Calculated properties

When β-N<sub>4</sub>Si<sub>3</sub> (+0.75% biaxial strain parallel to (0001)) is calculated with GFN1-xTB (tight binding), the theoretical lowest direct band-gap energy E<sub>dir</sub> is 5.023 eV. In experiments on unstrained N4Si3 (γ, spinel, Fd-3m), the band gap is 5.05 eV. When a two-dimensional structure of BiSbSe<sub>3</sub> (in-plane ε<sub>xx</sub> = ε<sub>yy</sub> = +4.8%) is calculated with PBE0@PBE, the theoretical lowest direct band-gap energy E<sub>dir</sub> is 1.584 eV. We ran PBE on tetragonal HfO<sub>6</sub>Pb<sub>2</sub>Ti (I4/m, no. 87) (+3% uniaxial strain parallel to [100]) and found that its c-axis length is 8.097 Å, its density ρ is 9.075 g/cm³, its average nearest-neighbour interatomic distance is 2.132 Å, its minimum first-shell distance around Pb is 2.648 Å, its maximum first-shell bond length around lead is 3.109 Å and its average lateral strain is -0.794 %. When SnSi4C5 (I-4) is calculated with PBE+D3(BJ), the hole effective mass (harmonic mean over directions) is 0.494 m0. We ran PET-MAD-S 1.6 (machine-learned potential) on rhombohedral Cl<sub>2</sub>Li<sub>5</sub>N (R-3m, no. 166) and found that its atomic volume is 13.6 Å^3/atom. We ran PBEsol on reidite (O<sub>4</sub>SiZr) (I4<sub>1</sub>/a, no. 88) (under 3 GPa pressure) and found that its density ρ is 5.248 g/cm³, its average nearest-neighbour interatomic distance is 1.741 Å and its shortest Zr nearest-neighbor distance is 2.128 Å. When O4SiZr (scheelite type, I41/a) at ambient pressure is measured, the density is 5.19 g/cm³. We ran r2SCAN on monoclinic Al<sub>5</sub>CoCu<sub>3</sub> (P2/m, no. 10) (under 6 GPa pressure) (remark: doubtful) and found that its maximum spin magnetic moment on a single atom is 1.567 μB. We ran PBEsol on CrC (P-6m2) (on the lattice of WC) and found that its bulk modulus K is 98 GPa. When NiCr2Se4 (Fd-3m) (+0.75% uniaxial strain along [001]) is calculated with PBE (remark: doubtful), the atomic volume is 19.6 Å^3/atom. We ran PBEsol on 4H-BaO<sub>3</sub>Ru (+3% biaxial strain parallel to (0001)) and found that its E(ε) − E(0) is 17.13 meV per atom and its mean in-plane normal stress in the tension-positive convention is 6.723 GPa. We ran PBE on β-GaN (+2.25% [001] uniaxial strain, lateral dimensions fixed) and found that its frequency of the lowest Γ-point optical mode (negative values denote imaginary frequencies) is 494.2 cm-1, its average high-frequency dielectric constant is 6.337 and its directionally averaged long-wavelength refractive index is 2.517. Experiment gives unstrained GaN (zinc blende, F-43m) an electronic permittivity of 5.35 (single crystal, 300 K). Experiment gives unstrained GaN (zincblende, F-43m) a refractive index of 2.5 (at 413 nm). We ran PET-MAD-S 1.6 (machine-learned potential) on rhombohedral C<sub>3</sub>Sn<sub>2</sub> (R3m, no. 160) (remark: doubtful: it includes the strain energy of another functional's geometry) and found that its heat of formation is 1.26 eV atom⁻¹. When PbZrO3 (I4/mcm) is calculated with HSE06@PBE, the theoretical band gap is 3.15 eV. We ran PET-MAD-S 1.6 (machine-learned potential) on monoclinic As<sub>3</sub>B<sub>2</sub>Ga<sub>4</sub>N<sub>3</sub> (Cm, no. 8) and found that its atomic volume is 14.9 Å^3/atom. We ran PET-OMat-S (machine-learned potential) on hcp Ag (+0.75% biaxial strain parallel to (0001)) and found that its E(ε) − E(0) is 0.913 meV per atom and its mean in-plane normal stress in the tension-positive convention is 1.015 GPa. When Ca3SnBr8 (P3m1) is calculated with rev-vdW-DF2, the density ρ is 3.718 g/cm³, the average nearest-neighbour interatomic distance is 2.929 Å, the a-axis lattice constant is 4.246 Å, the c-axis length is 25.12 Å and the average Br-site bond length (3 nearest neighbors) is 2.929 Å. When hexagonal MoN (P6<sub>3</sub>/mmc, no. 194) is calculated with PBE, the atomic volume is 10.1 Å^3/atom. Experiment gives MoN (P63mc) a volume of 10.01 Å³/atom (diffraction). When tetragonal Ag<sub>2</sub>AlAsZn<sub>2</sub> (P4mm, no. 99) is calculated with PBEsol, the atomic volume is 16.9 Å^3/atom. When orthorhombic F<sub>4</sub>Ge<sub>3</sub>P<sub>4</sub>Zn<sub>3</sub> (Imm2, no. 44) is calculated with PBE, the atomic volume is 19.2 Å^3/atom. We ran PBEsol on PbGe (I-4m2) and found that its density of states N(E) averaged over approximately E<sub>F</sub> ± 0.2 eV is 0.502 states/eV per atom. We ran PBE on monoclinic N<sub>3</sub>NbTaZr (C2/c, no. 15) (+0.5% uniaxial strain parallel to [001]) and found that its density of states N(E) averaged over approximately E<sub>F</sub> ± 0.4 eV is 0.347 states/eV per atom, its E(ε) − E(0) is 0.290 meV per atom and its uniaxial normal stress (compression negative) is 1.593 GPa. When CaZn2 (Imma) is calculated with WC, the atomic volume is 20.1 Å^3/atom. When monoclinic AlCu<sub>2</sub>InO<sub>4</sub> (P2/m, no. 10) is calculated with PBE, the hole effective mass (harmonic mean over directions) is 1.115 m0. We ran LDA on tetragonal AgCu<sub>2</sub>Ni (I-4m2, no. 119) (+1.2% uniaxial strain parallel to [110]) and found that its atomic volume is 12.0 Å^3/atom. We ran r2SCAN on tetragonal AgAlN<sub>4</sub>Si<sub>2</sub> (I-4, no. 82) (remark: doubtful: it includes the strain energy of another functional's geometry) and found that its heat of formation is -0.85 eV atom⁻¹. When GaAlAsSb (Pmm2) is calculated with MACE-MPA-0 (machine-learned potential) (remark: without LO-TO splitting), the highest optical phonon frequency at Γ is 307 cm-1. When Pb2ZrTiO6 (P4mm) is calculated with PBE (remark: doubtful), the ε<sub>s</sub> is 153.1. In experiments on PbZr0.5Ti0.5O3 (tetragonal perovskite, mainly c-axis oriented, slight rhombohedral content, P4mm), the static permittivity is 250 (film, along c, 300 K, LCR meter). We ran PBE on trigonal Cd<sub>2</sub>HgS<sub>2</sub>Se (P3m1, no. 156) and found that its frequency of the lowest Γ-point optical mode (negative values denote imaginary frequencies) is 25.87 cm-1. We ran AM05 on L12 FeNi<sub>3</sub> and found that its theoretical band gap is 0.00 eV. We ran PBE on monoclinic GeHfN<sub>8</sub>Si<sub>4</sub> (Pm, no. 6) (remark: doubtful) and found that its hole effective mass (harmonic mean over directions) is 1.471 m0. When tetragonal Bi<sub>2</sub>Pd (I4/mmm, no. 139) is calculated with PBE+D3(BJ), the elastic stiffness c13 is 54.29 GPa, the elastic stiffness c33 is 83.38 GPa, the elastic stiffness c44 is 22.93 GPa, the ν<sub>H</sub> is 0.356, the polycrystalline longitudinal sound velocity is 2.891 km/s and the S-wave velocity of the polycrystalline material is 1.366 km/s. When monoclinic GePb<sub>4</sub>Se<sub>3</sub>Te<sub>2</sub> (Cm, no. 8) is calculated with HSE06, the theoretical lowest direct band-gap energy E<sub>dir</sub> is 0.768 eV.